First-principles data

[r²SCAN+D4] Hf2N3H2 (C2/m, #12): B0 = 178 GPa
[RPA, on RPBE's structures] PaPdGa4Sb(001) surface (P4/mmm, #123), sites: 2: ΔE_ads of CO at the RPA level = -1.07 eV
[r²SCAN+rVV10] SnTe (Pnma): sliding barrier ΔE_slide = 5.19 meV/Å^2, energy barrier for interlayer sliding at the more resistant gap if two exist = 5.19 meV/Å^2
[DFT-r2SCAN] Nb7Ir22Zn7 (C2/m): E_form = -0.53 eV per atom
[DFT-r2SCAN] CaHf2ZrN4 (P63/mmc): density = 9.13 g/cm^3, signed distance to the hull of all other phases (positive above) = -6 meV per atom, atomisation energy per atom = 6.87 eV per atom, electronic DOS g(EF) = 0.09 per eV per atom
[r²SCAN+rVV10] Li2Mg3Hg3SiS9 (Cm): density = 4.15 g/cm^3, atomisation energy per atom = 3.41 eV per atom
[DFT-HSE06] LiPrO2 (P2_1/c, #14) (remark: 4f levels left out): theoretical energy gap = 4.94 eV
[the study of doping limits (r²SCAN+rVV10, against HSE06's band edges)] In3GaSb4 (P-43m, #215): n-type doping limit (E_CBM − EF) = -0.60 eV, EF − EV at the p-type doping limit = -0.64 eV
[DFT-r2SCAN] Li2Mg2O3 (R-3m, #166): theoretical energy gap = 5.64 eV
[an estimate of Ce³⁺'s light (r²SCAN+U ΔSCF and a learned potential's force constants, scaled to measurement)] Ba2CaGa2N4 (Pnna, #52): estimated Eem (Ce³⁺, 5d→4f) = 2.09 eV
[DFT-r2SCAN] Zr32O9N27 (P3m1, #156): theoretical energy gap = 0.00 eV
[r²SCAN+U] Ti11RuO24 (C222, #21): shear modulus G = 62 GPa, Young's modulus E = 169 GPa
[DD-RSH-CAM with spin-orbit coupling] Y2CF2 (P-3m1, #164): theoretical Eg^dir − Eg (DD-RSH-CAM) = 0.19 eV
[HSEsol] Sr12Mg2ZrAs8Te4 (P2, #3): average volume per atom = 31.1 Å³ per atom
[r²SCAN+U] K6FeW2O12 (C2/m) (remark: the crystal is unstable): O2 release energy = 0.04 eV per molecule
[DFT-r2SCAN] TlBaBiWO6 (R3): density = 8.81 g/cm^3, signed distance to the hull of all other phases (positive above) = 86 meV per atom, atomisation energy per atom = 5.21 eV per atom